When selenium on the oxygen site (Se_{O}) (site 3 of 3) in brownmillerite-type Ca2Al2O5 (1 in 20) is calculated with hybrid DFT (HSE06), the lattice constant a is 14.90 Å, the lattice constant b is 5.433 Å, the lattice constant c is 5.264 Å, the mean distance from the doped site to its nearest neighbour is 2.211 Å and the change in volume per atom is 4.861 %. Experiment gives ZrI2 (P21/m) a = 6.821, b = 3.741, c = 14.937 Å (X-ray diffraction, on the paper's own axes). We ran HSE06+D3 on α-ZrI2 and found that its lattice constant a is 6.842 Å, its lattice constant b is 3.718 Å, its lattice constant c is 15.35 Å, its density is 5.895 g/cm³, its mean distance to the nearest neighbour is 2.914 Å and its β of the conventional cell is 95.34 °. When copper on the platinum site (Cu_{Pt}) in BaPtTe (P6_3/mmc) (1 in 8) is calculated with DFT (r2SCAN), the lattice constant a is 4.653 Å, the lattice constant c is 9.351 Å, the mean distance from the doped site to its 3 nearest neighbours is 2.630 Å and the change in volume per atom is -0.007 %. We ran r²SCAN+D3(BJ) on Sn3S4Se2 (P3m1) and found that its lattice constant a is 3.714 Å and its lattice constant c is 18.20 Å. When SrCa2Zn2Ga7 (R-3m) is calculated with DFT (PBEsol), the lattice constant a is 5.597 Å, the mean distance from Zn to its 6 nearest neighbours is 2.667 Å and the mean distance from Ga to its 6 nearest neighbours is 2.730 Å. We ran DFT (r2SCAN) on YNi3Si3 (I4/mmm) and found that its lattice constant a is 3.949 Å and its lattice constant c is 24.35 Å. We ran DFT (r2SCAN) on zirconium on the barium site (Zr_{Ba}) (next to 4 Al and 8 Ga) in ordered BaGa1.5Al0.5 (Fmmm) (1 in 8) and found that its lattice constant a is 8.819 Å, its lattice constant b is 9.826 Å, its lattice constant c is 15.26 Å, its mean distance from the doped site to its 12 nearest neighbours is 3.347 Å and its change in volume per atom is -6.467 %. We ran DFT (r2SCAN) on CaLa2Zn (P4/mmm) and found that its lattice constant a is 3.872 Å and its lattice constant c is 9.087 Å. When Ca2CoNiN2 (P4_2/mnm) is calculated with DFT (r2SCAN), the lattice constant a is 5.002 Å and the lattice constant c is 7.047 Å. We ran DFT (r2SCAN) on phosphorus on the germanium site (P_{Ge}) (next to 4 Pt) in Ti4Pt3NiGe4 (Amm2) (1 in 8) and found that its lattice constant a is 4.133 Å, its lattice constant b is 8.274 Å, its lattice constant c is 11.76 Å, its mean distance from the doped site to its 4 nearest neighbours is 2.500 Å and its change in volume per atom is -0.710 %. We ran DFT (r2SCAN) on potassium on the strontium site (K_{Sr}) in SrRu2BGe2 (P4/mmm) (1 in 4) and found that its lattice constant a is 4.172 Å, its lattice constant c is 5.720 Å, its mean distance from the doped site to its 2 nearest neighbours is 2.834 Å and its change in volume per atom is 0.359 %. As measured, CaB2H8 (P42/m) has a = 6.947, c = 4.366 Å (β). When CaB2H8 (P4_2/m) is calculated with hybrid DFT (HSE06), the lattice constant a is 6.814 Å and the lattice constant c is 4.365 Å.